r2SCAN+rVV10 gives cubic LiHf2S4 in #227 a bulk modulus of 68 GPa. r2SCAN meta-GGA predicts that the (310) surface of cubic Pb3WN4 in #217 (remark: perhaps lowered by a distortion) has a surface energy of 0.40 J/m². r2SCAN meta-GGA predicts that hexagonal Na2LiTaNb2O6 in #187 has a density of 6.79 g/cm³, an energy above competing phases of 24 meV/atom and a cohesive energy of 5.95 eV/atom. Boltzmann equation in PET-MAD, on a structure that the potential relaxed and DFT didn't gives tetragonal ZnSiN2 in #122 (temperature: 300) a mean lattice thermal conductivity at 300 K by the Boltzmann equation in a learned potential of 51.35 W/(m K), a lattice thermal conductivity in its best direction at 300 K by the Boltzmann equation in a learned potential of 51.88 W/(m K), a lattice thermal conductivity in its worst direction at 300 K by the Boltzmann equation in a learned potential of 51.08 W/(m K), a ratio of the best direction's lattice thermal conductivity to the worst's at 300 K by the Boltzmann equation in a learned potential of 1.02, a mean lattice thermal conductivity with one isotope of each element at 300 K by the Boltzmann equation in a learned potential of 54.06 W/(m K) and a mean width of the phonons, as a share of their frequency, at 300 K by the Boltzmann equation in a learned potential of 0.68 %. G0W0@r2SCAN gives cubic Sr3PbO4 in #217 (start: r²SCAN, carriers: holes) a hole mass by G0W0, in the lightest direction of 0.28 mₑ, a hole mass by G0W0, in the heaviest direction of 0.28 mₑ, an assured density-of-states mass of the holes by G0W0 of 0.27 mₑ, a complexity factor of the holes by G0W0 of 1.0 and an assured complexity factor of the holes by G0W0 of 1.0. r2SCAN meta-GGA gives cubic VRuIr6 in #221 (remark: the magnetic order is undecided) a magnetic moment of 0.06 μB per atom. r2SCAN+U predicts that tetragonal Ba2CuUO6 in #87 has a theoretical band gap of 1.64 eV. r2SCAN meta-GGA gives tetragonal Sb2O3 in #137 a volume of 16.7 Å³ per atom. As measured, Sb2O3 (Fd-3m) has a volume of 17.10 Å³/atom (diffraction). Eliashberg theory (on r2SCAN's linear response, with PBEsol's spin-orbit correction) gives tetragonal Pt3Cu2ZnH2 in #123 (spin-orbit: if heavy) a superconducting temperature by isotropic Eliashberg theory in r2SCAN, with any correction for spin-orbit coupling of 2.1 K, a superconducting temperature by anisotropic Eliashberg theory in r2SCAN, with any correction for spin-orbit coupling of 8.0 K, an electron-phonon coupling λ in r2SCAN, with any correction for spin-orbit coupling of 0.52, a logarithmic mean energy of the phonons that couple in r2SCAN, with any correction for spin-orbit coupling of 27.6 meV, a Sommerfeld coefficient γ in r2SCAN, with any correction for spin-orbit coupling of 7.00 mJ/(mol K²) and a London penetration depth without defects in r2SCAN, with any correction for spin-orbit coupling of 40 nm. r2SCAN+U, with HSE06's ε∞ predicts that monoclinic Gd2CuTiO6 in #14 has a highest vibration at Γ, with the longitudinal shift of 714 cm⁻¹ and a largest principal refractive index of 2.23. HSE06 hybrid DFT gives BaSn2O5 in Pbam a theoretical band gap of 3.23 eV. r2SCAN meta-GGA predicts that tetragonal MgZnCl4 in #110 (temperature: 300) has a lattice thermal conductivity along c at 300 K by the Boltzmann equation in r2SCAN of 0.40 W/(m K). HSE06 hybrid DFT predicts that cubic In3Al5O12 in #230 has a theoretical least direct gap of 4.29 eV. Boltzmann equation in the hybrid HSE06 predicts that sinoite (Si2ON2) has a share of the lattice thermal conductivity that is tunnelling between modes at 300 K by the Boltzmann equation in HSE06 of 0.00 %, a ratio of the best direction's lattice thermal conductivity to the worst's at 300 K by the Boltzmann equation in HSE06 of 1.29, a lattice thermal conductivity in its worst direction at 300 K by the Boltzmann equation in HSE06 of 76.67 W/(m K), a mean width of the phonons, as a share of their frequency, at 300 K by the Boltzmann equation in HSE06 of 0.40 % and a mean lattice thermal conductivity in HSE06 at 300 K of 91.4 W/(m K). r2SCAN meta-GGA predicts that tetragonal TiAu4 in #87 has a volume of 17.0 Å³ per atom. HSE06 hybrid DFT predicts that SrCr2O4 in Pnma has a theoretical band gap of 4.51 eV.